* tetragonal Ti₂TaNbN₄ [No. 139]: MACE-MPA-0 (machine-learned potential) (remark: without LO-TO splitting) ω_max(Γ) 579 cm-1
* orthorhombic CdSnPAs [No. 24], (100) in-plane biaxial strain of +2%: DFT-PBEsol (remark: without LO-TO splitting) ω_max(Γ) 309 cm-1
* monoclinic HfSn₂S₅Se [No. 8], uniaxial strain ∥ [001]: -4.5%: r2SCAN+D3(BJ) (remark: without LO-TO splitting) ω_max(Γ) 335 cm-1
* tetragonal MgHg₄Se₄Te [No. 119], (001) biaxial strain, ε_∥ = +3.6%, ε_⊥ = 0: DFT-r2SCAN (remark: without LO-TO splitting) ω_max(Γ) 248 cm-1
* triclinic SiGeN₂O [No. 1], (001) in-plane biaxial strain of +0.75%: DFT-r2SCAN (remark: without LO-TO splitting) ω_max(Γ) 959 cm-1
* hexagonal titanium monosulfide [No. 194]: DFT-r2SCAN (remark: without LO-TO splitting) ω_max(Γ) 346 cm-1
* cubic LaYInZn [No. 216]: DFT-PBEsol (remark: without LO-TO splitting) ω_max(Γ) 136 cm-1
* D03 Cu₃Al: DFT-r2SCAN (remark: without LO-TO splitting) ω_max(Γ) 301 cm-1
* tetragonal ZrCo₂BSi [No. 107]: DFT-PBEsol (remark: without LO-TO splitting) ω_max(Γ) 545 cm-1
* CdI2-type hafnium disulfide, under 2 GPa: r2SCAN+D3(BJ) (remark: without LO-TO splitting) ω_max(Γ) 348 cm-1 [expt.: HfS2 (1T, P-3m1) at ambient pressure: highest zone-centre phonon = 337.4 cm⁻¹ (single crystal, 300 K, Raman scattering)]
* trigonal PtSnS₂Te₂ [No. 156]: optPBE-vdW (remark: without LO-TO splitting) ω_max(Γ) 282 cm-1
* CdSiP2 [I-42d]: DFT-r2SCAN (remark: without LO-TO splitting) ω_max(Γ) 477 cm-1
* orthorhombic Ag₂SiS₃ [No. 36]: DFT-PBEsol (remark: without LO-TO splitting) ω_max(Γ) 557 cm-1
* MgZnGe2As4 [I-4]: DFT-PBEsol (remark: without LO-TO splitting) ω_max(Γ) 305 cm-1
* monoclinic Al₄Se₃S₃ [No. 8]: HSE06+D3(BJ) (remark: without LO-TO splitting) ω_max(Γ) 525 cm-1
* tetragonal TiPdAl₅ [No. 123]: SevenNet-0 (machine-learned potential) (remark: without LO-TO splitting) ω_max(Γ) 289 cm-1